## A-type La2O3, +2% biaxial strain in the (11-20) plane
r²SCAN results
calculated VBM–CBM gap: 4.24 eV
expt.: unstrained La2O3 (P-3m1): band gap = 5.4 eV (single crystal, optical absorption edge)